DFT results

| formula | space group | case | theory | remark | calculated electronic band gap [eV] | lab value |
|---|---|---|---|---|---|---|
| Ag3PS4 | Pmn21, orthorhombic | (100)-oriented surface, 11.3 Å thick film | HSE06@PBE | - | 2.93 | bulk Ag3PS4 (Pmn21): band gap = 2.43 eV (powder, diffuse reflectance) |
| GaInO3 | Cm | - | DFT (r2SCAN) | - | 1.71 | GaInO3 (β-Ga2O3 type, C2/m): band gap = 3.3 eV (approximate) |
| KAlF4 | - | (100) film, about 7 Å thick (on the ordered crystal's own axes) | HSEsol | - | 8.51 | - |
| corundum-type In2O3 | - | - | DFT-PBEsol | - | 1.15 | optical gap = 3.08 eV (rhombohedral (corundum-type), from the matched diffraction card and hexagonal indexing, powder, UV-visible absorption) |
| Pb2SSe | P4/mmm, tetragonal | (110)-oriented surface, 12.2 Å thick film | revPBE | - | 1.27 | bulk PbS0.5Se0.5 (alloy, Fm-3m): band gap = 0.33 eV (300 K) |
| BiSbSeTe2 | Pm | - | PBE+D3(BJ) | - | 0.21 | - |
| RbMnSb | P4/nmm, tetragonal | (100)-oriented surface, 4.6 Å thick film | DFT-PBEsol | not the ground state | 0.00 | - |
| CdZn3S4 | Amm2, orthorhombic | (010)-oriented surface, 9.3 Å thick film | DFT-PBEsol | - | 0.00 | Cd0.25Zn0.75S (alloy, P63mc): band gap = 3.2 eV (film, optical absorption) |
| InGaN2 | Pmn21, orthorhombic | (100)-oriented surface, 8.5 Å thick film | HSE06@PBE | - | 1.67 | In0.5Ga0.5N (alloy, wurtzite, P63mc): band gap = 1.75 eV (film, 295 K, optical absorption) |
| TiSiC2 | P3m1, trigonal | (11-20)-oriented surface, 6.5 Å thick film | DFT (r2SCAN) | - | 1.06 | - |
| NaLiTaNbO6 | R3 | - | GW (G0W0@PBE) | - | 4.66 | - |
| Sc4AlGaN6 | Cm, monoclinic | - | GW (G0W0@PBE) | - | 2.07 | - |
| In3Se2S | - | nanosheet | HSE06@PBE | - | 2.15 | - |
| BaFe2PAs | I4mm, tetragonal | (100)-oriented surface, 3.9 Å thick film | RPBE | doubtful: the gap is so narrow that the bands may be crossed or inverted | 0.03 | - |
| Cs4F2ICl | P4/m, tetragonal | - | HSE06@PBE | - | 4.21 | - |
| SiSe2 | I-42d, tetragonal | - | HSE06@PBE | - | 3.16 | SiSe2 (phase not stated): band gap = 2.4 eV |
| MnBi2Te4 | R-3m, rhombohedral | nanosheet, 2-layer-thick film | PBE+D3(BJ) | - | 0.46 | MnBi2Te4 (R-3m): band gap = 0.06 eV (film, 2 layers, 7 eV laser ARPES) |
| alpha-Ga2O3 | R-3c | - | PBE0@PBE | - | 4.68 | band gap = 5.1 eV (α, corundum) |
| CuPt-ordered InGaAs2 | - | - | PW91 | - | 0.00 | Ga0.5In0.5As (alloy, F-43m): band gap = 0.81 eV |
| InGa2N3 | Cmc21, orthorhombic | (100)-oriented surface, 15.0 Å thick film | HSE06@PBE | - | 2.09 | - |
| Pt6ZnAl | P4/mmm, tetragonal | - | DFT (r2SCAN) | - | 0.00 | - |
| InSb | - | (110) film, about 12 Å thick | HSE06@PBE | - | 1.07 | - |
| Ta2NbGe6 | C222, orthorhombic | - | PBE+rVV10L | - | 0.00 | - |
| Ba2AlSb | Amm2, orthorhombic | (010)-oriented surface, 10.5 Å thick film | DFT-PBE | - | 0.00 | - |
| FeTe2 | - | (010) film, about 9 Å thick, with S for the outermost Te | DFT (LDA) | - | 0.00 | - |
| MgP2SnS6 | C2 | sheet, 1 layer | rev-vdW-DF2 | - | 1.92 | - |
| KBiS2 | R-3m | (10-10) surface, 3.6 Å film | DFT-PBE | - | 0.00 | bulk KBiS2 (R-3m): band gap = 1.55 eV (powder, diffuse reflectance) |
| TiO2 | P3121, trigonal | - | DFT-PBE | - | 3.37 | TiO2 (phase not stated): band gap = 3.2 eV (pure) |
| PbSnO2 | P4/nmm | sheet, 2 layers | PBE+D3(BJ) | - | 1.28 | - |
| Fe2CoNiB2 | Fmm2, orthorhombic | (110)-oriented surface, 7.0 Å thick film | DFT (LDA) | - | 0.00 | - |
| WMoS2Se2 | Cm, monoclinic | nanosheet, 2-layer-thick film | PBE0@PBE | - | 2.28 | WMoS2Se2 (alloy, P63/mmc): optical gap = 1.74 eV (nanostructure, UV-Vis absorbance) |
| ZnSnO3 | C2/m, monoclinic | - | HSE06@PBE | - | 2.33 | ZnSnO3 (R-3): optical gap = 3.7 eV (at an unstated temperature, by optical absorption) |